CoPS₃ (C2/m, No. 12) | r2SCANh | volume: 20.1 Å³/atom
orthorhombic ZnGeN2 (Pna21) | BEEF-vdW | volume: 11.9 Å³/atom; vs observed: volume = 11.40 Å³/atom (diffraction)
KFeO₂ (Pbca, No. 61) | PBE0 | volume: 15.8 Å³/atom; vs observed: volume = 15.55 Å³/atom (diffraction)
dolomite (CaMg(CO₃)₂) | BEEF-vdW | volume: 11.2 Å³/atom; vs observed: volume = 10.67 Å³/atom (297 K, diffraction)